Simulation summary

We ran DFT (LDA) on Pb2SnO3 (P2_1/m) and found that its calculated direct band gap is 1.833 eV. We ran PET-OMat-S (machine-learned potential) on Sn2GeSi9 (Cm) and found that its GH is 46.32 GPa, its VRH Young's modulus is 114.3 GPa, its Γ-point frequency of the computational cell's topmost phonon branch is 461.9 1/cm, its excess enthalpy over a mechanical mixture of R3m GeSi3 and R3m SnSi3 is -0.376 meV/atom, its VRH Poisson's ratio is 0.234 and its Vickers hardness (empirical model) is 6.994 GPa. We ran DFT-PBE on ordered Ge1.5Si1.5N4 (R3) and found that its a is 9.440 Å and its unit-cell edge length c is 5.796 Å. We ran vdW-DF-C09 on Zr2SSe2Te (Pm) (remark: doubtful) and found that its DOS within ~0.2 eV of EF is 0.142 states/eV per atom. When a neutral Ag antisite on the Ge site in HfAgGe (I4/mmm) (periodic cell with 30 atoms) is calculated with DFT-PBE, the DOS within ~0.4 eV of EF is 0.355 states/eV per atom. We ran DFT-PBEsol on a two-dimensional crystal of HfSn2Te3Se3 and found that its formation energy is -0.45 eV atom⁻¹. When the (110) surface of Nb2Cr2CN (P4mm) (4.3 Å film) is calculated with DFT-PBE (remark: doubtful), the WF is 3.84 eV. When the (100) face of BaCdSbF (P4/nmm) (thickness t = 9.1 Å) is calculated with HSE06@PBE, the calculated E_gap is 1.29 eV. When the (11-20) face of Mg2Sn2As3 (R3m) (thickness t = 6.1 Å) is calculated with DFT-PBE, the ⟨dNN⟩ is 2.672 Å, the film thickness t from the outermost nuclear positions is 4.407 Å and the smallest interatomic separation is 2.555 Å. We ran PET-OMat-S (machine-learned potential) on the (11-20) surface of Ga2Al2SbAs3 (R3m) (6.2 Å film) and found that its surface formation energy is 0.59 J m-2. When a neutral Te antisite on the Bi site (site 1 of 2) in Bi2InSbTe6 (Cm) (pure-element reservoirs, 30-atom supercell) is calculated with vdW-DF-cx (remark: doubtful: it includes the strain energy of another functional's geometry), the formation energy E_f is 0.95 eV. When MgCd4ZnSe3S3 (Pm) is calculated with revTPSS (remark: doubtful: it includes the strain energy of another functional's geometry), the formation energy is -0.68 eV atom⁻¹. We ran DFT-PBEsol on the (10-10) face of ZrSiC2 (P6_3mc) (thickness t = 11.4 Å) and found that its ionization potential (IP) is 3.11 eV. We ran DFT-PBE on the (100) face of Zn3STe2 (I-4m2) (thickness t = 4.2 Å) and found that its ⟨dNN⟩ is 2.437 Å, its film thickness t from the outermost nuclear positions is 3.701 Å and its smallest interatomic separation is 2.256 Å. We ran HSE06@PBE on a two-dimensional crystal of ordered InSe0.5S0.5 (P6_3mc) (2L) and found that its calculated direct band gap is 1.917 eV. When MnSiSb2 (P3m1) is calculated with DFT (LDA) (remark: doubtful: it includes the strain energy of another functional's geometry), the formation energy is 0.42 eV atom⁻¹. We ran DFT-PBE on O-site N (3-fold site) in ZnSnO2 (Pm) (N doping level: 6.25%) and found that its a is 3.572 Å, its b lattice parameter is 3.454 Å, its unit-cell edge length c is 5.156 Å, its mean distance between the dopant and its 3 nearest neighbours is 2.065 Å and its relative variation of the volume per atom is -1.194 %. When the (11-20) face of anti-CdCl2-type cesium oxide (R-3m) (thickness t = 10.3 Å) is calculated with HSE06@PBE, the calculated E_gap is 2.06 eV. As measured, Cs2O (R-3m) has a band gap of 2.1 eV (n-type, approximate). We ran DFT-PBE on the (001) surface of B20 NiSi (P213) (8.9 Å film) (remark: doubtful: it includes the strain energy of another functional's geometry) and found that its surface formation energy is 0.77 J m-2. When the (100) face of WCrSi4 (C2/m) (thickness t = 11.5 Å) is calculated with DFT-PBE (remark: doubtful), the DOS within ~0.2 eV of EF is 0.542 states/eV per atom. We ran DFT-PBEsol on a neutral C vacancy in Hf4CN3 (Cmmm) (pure-element reservoirs, 32-atom supercell) and found that its formation energy E_f is 2.16 eV. We ran DFT-PBEsol on the (001) surface of Sc2AlAs3 (Immm) (11.5 Å film) and found that its WF is 4.27 eV. We ran DFT-PBE on a neutral Zn vacancy in ZnGeN2 (zinc germanium nitride) (R3m) (periodic cell with 28 atoms) and found that its mean outward NN displacement Δr around the defect is 0.032 Å and its largest displacement of a host atom is 0.090 Å. When In-site Hg (site 1 of 6) in In6PAs3Sb2 (P3m1) (Hg doping level: 4.17%) is calculated with DFT-PBE, the DOS within ~0.4 eV of EF is 0.477 states/eV per atom. We ran DFT-PBEsol on a sheet of VReS4 and found that its electron affinity is 4.38 eV. We ran MACE-MPA-0 (machine-learned potential) on VAg3 (Pm-3m) and found that its B0 is 73 GPa. When the (001) face of rock salt silver chloride (thickness t = 14.0 Å) is calculated with DFT-PBE, the electron affinity is 4.52 eV. Experimentally, AgCl (Fm-3m) has an electron affinity of 3 eV. When Si substituting for Ge (3-fold site) in Cr3Ge2 (P-6m2) (1 in 12) is calculated with DFT (LDA), the DOS within ~0.4 eV of EF is 0.824 states/eV per atom. When a two-dimensional crystal of GeP (germanium phosphide) (C2/m) (1 layer thick) is calculated with PET-OMAD-S+D3(BJ) (machine-learned potential), the formation energy is 0.13 eV atom⁻¹. When the (100) face of cristobalite-type germanium dioxide (P4_12_12) (thickness t = 5.0 Å) is calculated with DFT-PBE, the ionization potential (IP) is 8.21 eV. We ran PW91 on a neutral Al self-interstitial in Ga2Al2P3Sb (R3m) (pure-element reservoirs, 32-atom supercell) (remark: doubtful: it includes the strain energy of another functional's geometry) and found that its formation energy E_f is 2.17 eV. When columbite titanium dioxide is calculated with DFT-PBEsol, the volume is 10.2 A^3/atom. In experiments on TiO2 (P42/mnm), the volume is 10.39 Å³/atom (diffraction).